First-principles data

According to the single-layer tool (HSE06, on r2SCAN+D4's structure), rhombohedral diantimony tritelluride (R3̄m) has a band gap of a free layer in HSE06 of 1.08 eV.
According to vdW-DF-cx, trigonal Sb2 Sn2 Te5 (P3̄m1) has an energy of formation of -0.19 eV/atom.
According to r2SCAN, cubic Ga4 Ni4 Pr3 (I4̄3m) has a density of 7.63 g/cm³, an energy above competing phases of 18 meV/atom and a states at Fermi level of 0.60 per eV per atom.
According to HSE06, orthorhombic Cs2 S4 Zn3 (Ibam) has a calculated band gap of 3.98 eV.
At the r2SCAN+rVV10 level, Ho6FeBi2 (P-62m) shows an elongation of the equilibrium shape of 1.19, a flatness of the equilibrium shape of 1, a share of the equilibrium shape on its main form of face of 32 %, a mean surface energy of the equilibrium shape of 1.15 J/m², a formation energy of a 5 nm particle of -0.277 eV per atom and a sphericity of the equilibrium shape of 0.96.
At the RPBE level, the (010) surface of Nb4O5 (Cmmm) (slab: large) shows an adsorption energy of CO by RPBE of -0.723 eV.
According to r2SCAN, a dilute P solute in rhombohedral C4 Zr5 (R3̄m) has a heat of solution of P of -2.12 eV, a heat of solution of P at saturation of 1.21 eV and a change of volume by one atom of P of 8.3 Å³.
According to r2SCAN, FePtSb4 (P2/m) has a density of 9.15 g/cm³, an energy above competing phases of 52 meV/atom, a cohesive energy of 3.64 eV/atom and a states at Fermi level of 0.23 per eV per atom.
Experimentally, ZrTe2 (P-3m1) has a density of 6.38 g/cm³ and a cohesive energy of 4.58 eV per atom (heats of formation). According to r2SCAN+rVV10, 1T-zirconium(IV) telluride has a density of 6.20 g/cm³, an energy above competing phases of -72 meV/atom, a cohesive energy of 4.72 eV/atom and a states at Fermi level of 0.20 per eV per atom.
At the r2SCAN level, hexagonal Ga3 Hf3 Nb2 (P6₃/mcm) shows a density of 10.52 g/cm³, an energy above competing phases of -60 meV/atom, a cohesive energy of 5.59 eV/atom and a states at Fermi level of 0.36 per eV per atom.
At the band alignment in G0W0 (on r2SCAN's bands) level, the (010) face of monoclinic Sb1 Se2 (C2/m) (atoms: as cut) shows an ionisation energy by G0W0 of 5.73 eV and an electron affinity by G0W0 of 4.70 eV.
Experiment gives CuAl2 (I4/mcm) a density of 4.36 g/cm³ (θ). At the r2SCAN level, theta-CuAl2 (I4/mcm) shows a density of 4.52 g/cm³, an energy above competing phases of 52 meV/atom, a cohesive energy of 3.85 eV/atom and a states at Fermi level of 0.32 per eV per atom.
Experimentally, YOF (R-3m) has a volume of 13.10 Å³/atom (diffraction). At the r2SCAN level, tetragonal yttrium oxide fluoride (P4/nmm) shows a volume of 13.3 Å³/atom.
At the r2SCAN level, the (0001) face of hexagonal In4 Pt4 Y1 (P6₃/mmc) shows a surface energy of 1.01 J/m2.
At the r2SCAN level, Sc4C2Se (Cmcm) shows a bulk modulus of 116 GPa.
At the r2SCAN level, rhombohedral Co4 Ga1 Ge3 (R3) shows a volume of 12.2 Å³/atom.